Calculated properties

[DFT (PBEsol)] Zr2AlN [P63/mmc], along: 0 0 1: ideal tensile strength (ITS) = 26.59 GPa, tensile strain at maximum stress = 24 %
[the RPA on the volume (on r2SCAN's orbitals)] defect chalcopyrite zinc indium telluride: RPA equilibrium volume = 33.34 Å^3/atom
[HSE06 hybrid DFT] Cu2GeTeS2 [Imm2]: theoretical E_gap = 1.0 eV
[r2SCAN+rVV10] AsGeSe [C2/m]: incompressibility = 27 GPa
[HSE06 hybrid DFT] GePtSe [Pca21]: V/N = 18 Å^3/atom [experiment: volume = 18.24 Å³/atom (diffraction)]
[PBEsol+DMFT at 600 K, paramagnetic] ordered inverse spinel manganese orthotitanate: highest DMFT-calculated instantaneous local moment along the quantization axis = 4.84 μB, largest screened local moment along one axis from paramagnetic DMFT = 4.83 μB
[r2SCAN meta-GGA] NaNi4H8 [I-4m2] (remark: the crystal is unstable): energy cost of H2 loss = -3.12 eV per molecule
[r2SCAN meta-GGA] Ca5Ir19P12 [P-62m]: magnetization M = 0.0 μ_B/atom